Computed values

* SrCd2N2 in P-3m1: WC lowest optical phonon at the zone centre (negative if imaginary) 109.8 cm⁻¹
* SrVAlS4 in P4/nbm: PET-OMat-S (machine-learned potential) lowest optical phonon at the zone centre (negative if imaginary) 49.63 cm⁻¹
* tetragonal calcium titanium trioxide perovskite, biaxially strained by -3% in the (001) plane: DFT-PBEsol volume 10.6 Å³ per atom; vs experiment: unstrained CaTiO3 (I4/mcm): volume = 11.76 Å³/atom (298 K, diffraction)
* Mn2Ge in P6_3/mmc, biaxially strained by +2.25% in the (0001) plane: DFT-PBEsol strain normal to the (0001) plane -0.504 %
* Mn3Au11 in C2/m: MS-PBEl (remark: doubtful: it includes the strain energy of another functional's geometry) formation energy -0.23 eV per atom
* PdCuGa2 in P4/mmm: RPA@r2SCAN formation energy -0.34 eV per atom
* Ba2UNiO6 in Fm-3m: DFT-HSE06 calculated band gap 3.11 eV
* Ag4SiCSe6 in Pm: DFT-HSE06 calculated band gap 0.49 eV
* Rb2Ag2HfSe4 in C222: DFT-PBEsol volume 28.9 Å³ per atom
* LuTaSe4 in P2/c: DFT-r2SCAN volume 24.5 Å³ per atom
* BaZrO3 in R-3: DFT-HSE06 calculated band gap 5.99 eV; vs experiment: BaZrO3 (cubic perovskite, Pm-3m): band gap = 5.3 eV
* C7H4BrNS in P2_1: r2SCAN+D3(BJ) calculated smallest direct gap 2.632 eV
* ScCrW4 in Cm, under an applied pressure of 6 GPa: DFT-HSE06 volume 15.4 Å³ per atom
* Cs3K2AgSb2 in R-3m, -1.2% biaxial strain in the (10-10) plane: GW (G₀W₀@r2SCAN) calculated band gap 2.01 eV
* CH8N4O4Se in P-1, in the unit cell of CH8N4O4S: HSEsol calculated smallest direct gap 6.019 eV
* ScBi3Al2O9 in C2/m: DFT-r2SCAN (remark: doubtful) electron effective mass 0.29 electron masses
* WAu4 in I4/mmm: DFT-HSE06 (remark: doubtful) density of states within about 0.2 eV of the Fermi level 0.395 states/eV per atom
* AgAlGeO4 in I-4, biaxially strained by -2.4% in the (001) plane: DFT-r2SCAN strain normal to the (001) plane 3.498 %
* C12H4I4O2S4 in P-1, under an applied pressure of 4.5 GPa: HSE06+D3(BJ) volume 13.8 Å³ per atom; vs experiment: C12H4I4O2S4 (P-1) at ambient pressure: volume = 17.76 Å³/atom (300 K, diffraction)
* Mg6SeS2Te3 in P31m: DFT-r2SCAN calculated smallest direct gap 2.215 eV
* BaCuZn2 in Cmcm, +1.5% uniaxial strain along [100]: DFT-r2SCAN longest distance from Zn to its first shell of neighbours 2.735 Å, mean transverse strain -0.559 %
* Al7Sb5As2 in R3m: DFT-r2SCAN calculated smallest direct gap 0.853 eV
* Y4C3 in I-43d, at 1.5 GPa: GLLB-SC calculated band gap 1.38 eV
* Pb2HgTe2Cl2 in C2/m: DFT-HSE06 (remark: doubtful: it relaxed to a cell whose proportions differ from the given one's by over 8%) volume 37.1 Å³ per atom